Formula; Space group; Theory; V/N [A^3/atom]; experimental value
Na6UO6; R-3; r²SCAN; 14.0; -
Ba2Pd4Sn3Sb; P-4m2; r²SCAN; 24.6; -
Sr10N5BrCl4; R-3m; r²SCAN; 23.3; -
Eu2PtN2; I4/mmm; r²SCAN; 16.4; -
La2Cu4Ga3Si; P-4m2; r²SCAN; 18.0; -
TmAu3; Pmmn; r²SCAN; 19.2; volume = 18.83 Å³/atom (diffraction)
ScAgIn; P-62m; r²SCAN; 20.6; -
K2SrCeO4; P2/m; r²SCAN; 17.6; -
Ca2IrPtSn4; Amm2; r²SCAN; 22.6; -
Zr2Pt2Ga; C2/c; r²SCAN; 18.0; -
Ca2MgBi2; Ibam; r2SCAN+rVV10; 31.8; -
TlV2SbO8; Pnma; r²SCAN; 15.1; -
Y5Rh4Sn; P4/mmm; r²SCAN; 21.3; -
Eu2BrClF2; P4mm; r²SCAN; 20.5; -
IrPt4; R-3m; r²SCAN; 15.1; -
BaAg2CrS4; I222; r²SCAN; 23.4; -